{"compound": "KLiSiF6", "space_group": "P312, #149", "method": "HSE06 hybrid DFT", "calculated minimum direct band gap [eV]": 9.80}
{"compound": "LiRaCl3", "space_group": "I4/mcm, #140", "method": "r2SCAN meta-GGA", "calculated minimum direct band gap [eV]": 5.34}
{"compound": "double perovskite Ba2ScSbO6", "method": "HSE06 hybrid DFT", "calculated minimum direct band gap [eV]": 5.40, "experimental value": "band gap = 4.2 eV (powder, diffuse reflectance)"}
{"compound": "PtHf2N2Br4", "space_group": "C2/m, #12", "method": "r2SCAN+rVV10", "calculated minimum direct band gap [eV]": 1.77}
{"compound": "Cu3InCl6", "space_group": "P31m, #157", "method": "HSE06 hybrid DFT", "calculated minimum direct band gap [eV]": 2.01}
{"compound": "BaSnO2", "space_group": "C2/c", "method": "HSE06 hybrid DFT", "calculated minimum direct band gap [eV]": 2.81}
{"compound": "Ba3TaCuAs4", "space_group": "P21/m", "method": "HSE06 hybrid DFT", "calculated minimum direct band gap [eV]": 1.36, "crystal density [g/cc]": 5.72, "energy relative to competing phases [meV per atom]": 6}
{"compound": "filled β-cristobalite-type CsTaN2", "space_group": "Fd-3m, #227", "method": "HSE06 hybrid DFT", "calculated minimum direct band gap [eV]": 3.15, "crystal density [g/cc]": 6.48, "energy relative to competing phases [meV per atom]": -182, "experimental value": "band gap = 2.2 eV (powder, diffuse reflectance)"}
{"compound": "Al2O2(O2)", "space_group": "C2/m, #12", "method": "HSE06 hybrid DFT", "calculated minimum direct band gap [eV]": 6.86, "crystal density [g/cc]": 3.49}
{"compound": "BaAsS3", "space_group": "P2_1/c, #14", "method": "HSE06 hybrid DFT", "calculated minimum direct band gap [eV]": 3.36}
{"compound": "TaOI2", "space_group": "Pmmn", "method": "HSE06 hybrid DFT", "calculated minimum direct band gap [eV]": 1.87}
{"compound": "RaBrF", "space_group": "P4/nmm, #129", "method": "HSE06 hybrid DFT", "calculated minimum direct band gap [eV]": 6.01}
{"compound": "NaCaSbTe3", "space_group": "P3m1, #156", "method": "r2SCAN meta-GGA", "calculated minimum direct band gap [eV]": 0.82}
{"compound": "beta-potassium carbonate", "space_group": "C2/c, #15", "method": "HSE06 hybrid DFT", "calculated minimum direct band gap [eV]": 5.79}
{"compound": "Tl2TiO3", "space_group": "Pnma", "method": "HSE06 hybrid DFT", "calculated minimum direct band gap [eV]": 3.02, "calculated electronic band gap Eg with SOC included [eV]": 2.79}
{"compound": "B4 magnesium sulfide", "method": "HSE06 hybrid DFT", "calculated minimum direct band gap [eV]": 4.53}